Simulation summary

Sc$_{2}$YN$_{3}$ [P-3m1]; PET-OMAD-S (machine-learned potential); V/N 12.2 A^3/atom
IrPdSi [F-43m]; PBEsol; V/N 14.7 A^3/atom
LiNbO3-type MgTiO$_{3}$ [R3c], under uniaxial strain of -0.5% in the [0001] direction; PET-OMAD-S (machine-learned potential); V/N 10.1 A^3/atom; vs experiment: unstrained MgTiO3 (R-3): volume 10.26 Å³/atom (diffraction)
Pt$_{5}$Au [P4/mmm]; r2SCAN; V/N 15.6 A^3/atom